When $\mathrm{As_{P}}$ (next to 3 B and 1 Ga) in trigonal GaB$_{2}$P$_{2}$Sb (P3m1, no. 156) (on 1 of 8 sublattice sites) is calculated with M08-HX, the theoretical widest gap near the Fermi level is 2.760 eV and the theoretical gap between filled and empty levels is 2.760 eV.
When the neutral N_{C} defect in triclinic MnC2N2S2 (P-1, no. 2) (28-atom cell) is calculated with rev-vdW-DF2, the net spin moment of the cell is 1 μB and the largest spin moment on one atom is 4.210 μB.
When $\mathrm{v_{O}}^{0}$ (site 1 of 5) in monoclinic VNi$_{2}$PO$_{7}$ (Cm, no. 8) (periodic cell with 33 atoms) is calculated with PBEsol, the theoretical gap between filled and empty levels is 0.000 eV.
We ran PBEsol on a neutral Nb interstitial in NbAgIn2 (P4/mmm) (32-atom cell, from the pure elements) and found that its formation energy is 4.58 eV.
We ran HSE06+D3 on a sheet of monoclinic CdSbO$_{2}$F (P2$_{1}$/m, no. 11) (1 layer thick) and found that its electron affinity is 3.31 eV.
When $\mathrm{V_{Fe}}^{0}$ in cubic Al$_{2}$Fe (Fd$\bar{3}$m, no. 227) (supercell size: 24 atoms, chemical potential limit: Al-rich) is calculated with HSE06 (remark: doubtful: it includes the strain energy of another functional's geometry), the formation energy is -3.05 eV.
When a neutral Cd vacancy (site 6 of 6) in Cd3SSe2 (P3m1) (36-atom cell, from the pure elements) is calculated with r2SCAN, the formation energy is 3.84 eV.
When orthorhombic HgCdO$_{2}$ (Pmmn, no. 59) is calculated with rev-vdW-DF2, the volume is 14.0 Å³/atom. Measurements on HgCdO2 (C2/m) find a volume of 15.04 Å³/atom (diffraction).
We ran r2SCAN on Fe substituting for Si in Ba3SiO5 (I4/mcm) (1 in 4) and found that its net spin moment of the cell is 4 μB and its largest spin moment on one atom is 3.021 μB.
When the (110) surface of K2OsBr6 (C2/m) (5.9 Å film) is calculated with PBEsol, the surface energy is 0.07 J/m2.
We ran HSE06 on the (110) surface plane of tetragonal Al$_{3}$Mn$_{4}$Ta (P4/mmm, no. 123) (slab thickness = 8.5 Å) (remark: doubtful: it includes the strain energy of another functional's geometry) and found that its surface energy is 1.60 J/m2.
We ran PET-OMat-S (machine-learned potential) on trigonal Nb$_{6}$C$_{5}$N (P$\bar{3}$1m, no. 162) and found that its formation energy is -0.56 eV/atom.
We ran PBEsol on orthorhombic PtCoFe$_{2}$B$_{2}$ (Fmm2, no. 42) and found that its lowest optical phonon at the zone centre (negative if imaginary) is -50.13 cm⁻¹.
We ran PBEsol on $\mathrm{Pb_{In}}$ (site 7 of 7) in monoclinic In$_{7}$AsSb$_{6}$ (Cm, no. 8) (on 1 of 21 sublattice sites) and found that its density of states within about 0.4 eV of the Fermi level is 0.105 states/eV per atom.
We ran r2SCAN on $\mathrm{W_{Fe}}$ in tetragonal Pt$_{3}$Fe (P4/mmm, no. 123) (on 1 of 8 sublattice sites) and found that its density of states within about 0.4 eV of the Fermi level is 0.698 states/eV per atom, its spin polarisation near the Fermi level is -4.78 %, its net spin moment of the cell is 5.209 μB and its largest spin moment on one atom is 3.630 μB.
We ran HSE06 on tetragonal PtCs$_{2}$F$_{4}$Cl$_{2}$ (I4/mmm, no. 139) and found that its volume is 24.4 Å³/atom.